1. orthorhombic Mg4Ti3O10 (#61): HSE06 average volume per atom 10 Å3/atom
2. trigonal NaGeSbTe3 (#156): r2SCAN average volume per atom 30 Å3/atom
3. orthorhombic Sr2CoO3 (#71): r2SCAN+rVV10 average volume per atom 14 Å3/atom
4. orthorhombic Sr5In2Bi6 (#55): r2SCAN+rVV10 average volume per atom 35 Å3/atom
5. orthorhombic RuSb (#62): r2SCAN average volume per atom 18 Å3/atom; vs experiment: volume 18.15 Å³/atom (diffraction)
6. cubic Fe3Ge (#225): r2SCAN average volume per atom 12 Å3/atom; vs experiment: Fe3Ge (P63/mmc): volume 12.21 Å³/atom (diffraction)
7. tetragonal Ag2GaBS4 (#82): r2SCAN+rVV10 average volume per atom 19 Å3/atom
8. orthorhombic RbAs (#19): r2SCAN average volume per atom 35 Å3/atom; vs experiment: volume 34.27 Å³/atom (diffraction)